Calculated properties

At the PBEsol level, hcp nickel (P63/mmc) (remark: without LO-TO splitting) shows a highest optical phonon frequency at Γ of 305 cm⁻¹.
According to rev-vdW-DF2, Cd1 Ge1 S2 (I4/mcm) has a ΔH_f of -0.18 eV atom⁻¹.
At the GW (G₀W₀@PBE) level, wurtzite gallium(III) nitride ((0001) plane strained biaxially by +2%, remaining dimensions unchanged) shows a theoretical lowest direct bandgap of 2.431 eV. In experiments on unstrained GaN (2H, P63mc), the band gap is 3.39 eV (direct).
According to rVV10, cobalt phosphorus trisulfide (C2/m) has a volumetric mass density of 3.422 g/cm³, a mean nearest-neighbour (NN) spacing of 2.149 Å, a lattice parameter a of 5.823 Å, a b of 10.10 Å, a unit-cell edge length c of 6.454 Å and a conventional-cell β of 107.8 degrees. In experiments on it, a = 5.901 Å (on the paper's own axes).
At the rev-vdW-DF2 level, Ge1 Sb2 Te7 Y2 (P3m1) ((0001) biaxial strain, ε = -1.5%) shows an energy relative to the unstrained structure of 3.348 meV/atom and an average in-plane stress (tensile positive) of -1.130 GPa.
At the PBE+D4 level, Al1 As3 Ga4 P2 (R3m) ((0001) biaxial strain, ε = -2.25%) shows a cell volume per atom of 21.0 Å3/atom.
At the revPBE level, ordered Sc0.5Al0.5N (P3m1) (lattice parameters set to GaAlN2 values) shows a theoretical lowest direct bandgap of 3.104 eV.
According to MACE-MPA-0 (machine-learned potential), Ti5RuAlC3 (R3m) (+1% uniaxial strain along [0001]) has an energy relative to the unstrained structure of 0.975 meV/atom and a uniaxial normal stress (compression negative) of 2.527 GPa.
According to PBEsol, thallium gallium telluride (R-3m) (remark: without LO-TO splitting) has a highest optical phonon frequency at Γ of 146 cm⁻¹.
According to r2SCAN, yttrium scandate (R-3c) (external pressure of 3 GPa) has a ΔV/V_0 of -1.782 %.
At the PBEsol level, ordered W0.75Mo0.25Si2 (P2/m) shows a shortest W–neighbor distance in the first coordination shell of 2.601 Å and a maximum first-shell W–neighbour separation r_max of 2.619 Å.
At the PBEsol level, ordered Cd0.5Zn0.5Se (P3m1) ((0001) biaxial strain, ε = +1%) shows a cell volume per atom of 25.6 Å3/atom.
At the PBE+U level, Na14MnFeO9 (P3) shows a ΔH_f of -1.50 eV atom⁻¹.
At the GFN1-xTB (tight binding) level, ordered Si0.5Ge0.25Sn0.25 (P-4m2) ((001) biaxial strain, ε = +2%) (remark: without LO-TO splitting) shows a highest optical phonon frequency at Γ of 344 cm⁻¹.
At the PBEsol level, B4 Sn1 Zn1 (Pmmm) (external pressure of 8 GPa) shows a cell volume per atom of 9.9 Å3/atom.
At the PBE level, Hf1 O6 Si2 (C222) (remark: doubtful) shows a directionally averaged hole effective mass (harmonic mean) of 1.998 mₑ.
According to rigid-ion Morse (force field), Ge1 O8 Si2 Sn1 (P3m1) has a lowest zone-center optical phonon frequency (negative if imaginary) of -190.7 cm⁻¹.
According to PBE, niobium phosphide (P63/mmc) (remark: doubtful) has a mean carrier speed at the Fermi energy of 2.939 10⁵ m/s.
According to PBEsol, an isolated sheet of Ge1 S1 Se1 (remark: doubtful: the k-mesh, or the interpolation on it, may be too coarse) has a lowest zone-center optical phonon frequency (negative if imaginary) of 119.5 cm⁻¹.
At the PBE level, BaSrTi2O6 (P4/mmm) (+0.75% uniaxial strain along [001]) shows an energy relative to the unstrained structure of 0.467 meV/atom and a uniaxial normal stress (compression negative) of 1.770 GPa.
According to GFN1-xTB (tight binding), beta-Si3N4 (P63/m) (+2.25% biaxial strain in the (0001) plane) has a cell volume per atom of 11.7 Å3/atom. As measured, unstrained Si3N4 (P63/m) has a volume of 10.40 Å³/atom (295 K, diffraction).
According to LDA, C1 Se1 Si2 Te5 (P3m1) (remark: doubtful) has a DOS within ~0.2 eV of E_F of 0.156 states/eV per atom.
At the PBEsol level, Bi2 In3 Sb1 (Pmm2) ((001) biaxial strain, ε = -1%) shows a theoretical energy band gap of 0.00 eV.
At the GFN1-xTB (tight binding) level, laitakarite (Bi4Se3) (R-3m) shows a cell volume per atom of 27.5 Å3/atom. Measurements on it find a volume of 30.08 Å³/atom (diffraction).